Simulation summary

At the LAK level, zincblende boron phosphide shows a calculated smallest direct gap of 3.763 eV. In experiments on BP (F-43m), the smallest direct gap is 4.25 eV (film, photo- and electroreflectance).
According to DFT (PBEsol), niningerite (magnesium sulphide) has a harmonic average of the effective mass of holes over crystal directions of 0.485 m_e.
According to HSE06@PBE, CuAu-ordered Ga₂PAs has a calculated VBM–CBM gap of 1.85 eV. In the lab, Ga2PAs (alloy, F-43m) shows a band gap of 2.0 eV (300 K).
According to r2SCAN meta-GGA, KF in Fm-3m (at 10 GPa) has an a-axis length of 5.011 Å, a ρ_calc of 3.067 g/cc, a mean nearest-neighbour (NN) spacing of 2.505 Å, a shortest F–neighbor distance in the first coordination shell of 2.505 Å, a longest F bond length in the first coordination shell of 2.505 Å and a (V − V0)/V0 of -16.30 %. Measurements on KF (Fm-3m) at ambient pressure find a = 5.33 Å. Measurements on KF (rock salt, Fm-3m) at ambient pressure find a density of 2.526 g/cm³ (X-ray density).
At the PET-OMat-S (machine-learned potential) level, Sr₃Zr₃In₂C₂ in No. 115 shows an E_form of -0.06 eV per atom.
At the DFT (PBEsol) level, In3Ag5O4 in Cm shows an E_form of -0.23 eV per atom.
At the r2SCAN meta-GGA level, WHf₃O₈ in No. 10 shows a ρ_calc of 9.630 g/cc, a mean nearest-neighbour (NN) spacing of 2.050 Å, an a-axis length of 4.828 Å, a b-axis length of 3.149 Å, a lattice constant c of 9.610 Å and a conventional unit cell angle β of 90.52 degrees.
According to r2SCAN meta-GGA, a sheet of WS2 has an a-axis length of 3.181 Å, a mean nearest-neighbour (NN) spacing of 2.409 Å and a geometric thickness (center to center of the outermost atoms) of 3.118 Å.
According to PBE+D3, lithium chloride in No. 186 has a lowest Γ-point phonon frequency excluding acoustic modes (imaginary reported as negative) of 71.53 cm^-1.
According to PW91, RhCo₃ in No. 166 has a DOS near EF (about ±0.2 eV) of 1.245 states/eV per atom, a ⟨vF⟩ of 2.925 10⁵ m/s, a spin polarization near the Fermi level of -50.96 % and a maximum site-projected spin moment of 1.824 Bohr magnetons.
At the r2SCAN meta-GGA level, NbMoC₂ in No. 25 (-0.5% (001) biaxial strain) shows a longest C bond length in the first coordination shell of 2.269 Å and an out-of-plane strain normal to (001) of 0.337 %.
At the revPBE level, Cs6CoZnCl10 in I-42m shows a magnetization M of 0.17 μ_B/atom.
At the rSCAN level, silver metaphosphate in No. 160 shows a harmonic average of the effective mass of holes over crystal directions of 2.921 m_e.
According to r2SCAN meta-GGA, LAO in No. 140 has an E_form of -3.69 eV per atom. When La2Al2O6 (R-3c) is measured, the formation enthalpy is -3588 kJ/mol (298 K).
At the DFT (PBEsol) level, Na2TlScBr6 in Fm-3m (at 8 GPa) shows a cell volume per atom of 28.9 Å³/atom.
According to PET-OMat-S+D3(BJ) (machine-learned potential), HgZnTe₂ in No. 156 (fixed CdZnTe₂ cell) has a lowest Γ-point phonon frequency excluding acoustic modes (imaginary reported as negative) of 22.76 cm^-1.
At the revPBE level, ScAl3N4 in Pm-3m shows a calculated smallest direct gap of 2.138 eV.
At the DFT (PBEsol) level, In₂Cu in No. 225 (+1.6% uniaxial deformation along [001]) shows a cell volume per atom of 20.6 Å³/atom.
According to DFT (PBEsol), Ga3PNSb in Cm has a cell volume per atom of 18.9 Å³/atom.
At the DFT (PBEsol) level, Pb₂SeSO₆ in No. 6 shows a shortest Pb–neighbor distance in the first coordination shell of 2.525 Å and a longest Pb bond length in the first coordination shell of 3.002 Å.
At the PBE+D3 level, a sheet of AuCl (remark: doubtful) shows a harmonic average of the effective mass of holes over crystal directions of 0.382 m_e.
At the DFT (PBE) level, tantala in No. 59 ((001)-plane biaxial strain: +1%, cell clamped out of plane) shows a mean nearest-neighbour (NN) spacing of 1.939 Å, a shortest Ta–neighbor distance in the first coordination shell of 1.898 Å and a longest Ta bond length in the first coordination shell of 2.246 Å.
At the DFT (PBEsol) level, an isolated sheet of BiSbTe₃ (biaxially strained in plane by +4.5%) shows an electron affinity χ of 5.06 eV.
According to DFT-LDA, YGa₃Al₄N₈ in No. 6 (remark: doubtful: it includes the strain energy of another functional's geometry) has an E_form of -1.25 eV per atom.